Calculated properties

Ga₃PdCa₃Ge₂ (P6̄2m) by r2SCAN → lattice constant a 6.966 Å, lattice constant c 4.354 Å, density 5.274 g/cm³, mean distance to the nearest neighbour 2.797 Å, shortest distance from Ca to its first shell of neighbours 2.940 Å, longest distance from Ca to its first shell of neighbours 3.607 Å
K₃SF (Pm3̄m) by PET-OMat-S (machine-learned potential) → longitudinal speed of sound in a polycrystal 4.493 km/s, transverse speed of sound in a polycrystal 2.626 km/s, elastic Debye temperature 291.0 K
ScTiRuIn (P4mm) by PBEsol (remark: without LO-TO splitting) → top optical phonon 299 cm-1
PbPtZr (F4̄3m) by AM05 → volume 22.2 Å³/atom
Hf₂WTaC₄ (C2/m) by PBEsol (remark: without LO-TO splitting) → top optical phonon 703 cm-1
Li2Ba2AsBi (P-6m2), on the lattice of Li2Ba2SbBi by HSE06 → mean distance to the nearest neighbour 3.105 Å, mean distance from the As site to its 3 nearest neighbours 2.857 Å
Ni₅Pr (P6/mmm), biaxially strained by +0.8% in the (0001) plane by PBEsol → strain normal to the (0001) plane -0.571 %
CdPb₃Se₄ (Amm2), at 3 GPa by rev-vdW-DF2 → volume 25.8 Å³/atom
AlGa₂N₃ (F222) by DD-PBE0 → calculated band gap 3.93 eV; vs measured: AlGa2N3 (alloy, P63mc): band gap 4.09 eV (film, photoluminescence peak)
La3B2C2O2 (C2/m) by AM05 → energy of formation -1.35 eV/atom
Cu3NbTe4 (I-42m) by SCAN (remark: doubtful: it includes the strain energy of another functional's geometry) → energy of formation -0.10 eV/atom
ordered Hf₀.₅Zr₀.₅NiSi₂ (P4mm) by r2SCAN+SOC → density of states within about 0.2 eV of the Fermi level 0.572 states/eV per atom
CsAgCdTe2 (I-4m2) by PBEsol → mean electron mass 0.14 m_e
C22H12S2 (P21) by PBEsol+D3 → calculated smallest direct gap 1.581 eV
HgCd₅S₃TeSe₂ (Cm), biaxially strained by -2.4% in the (001) plane by HSE06 → calculated smallest direct gap 0.995 eV, energy relative to the unstrained cell 7.569 meV/atom, mean in-plane stress, positive in tension -1.702 GPa
GaIn₇N₅Sb₃ (R3m) by HISS → calculated band gap 0.00 eV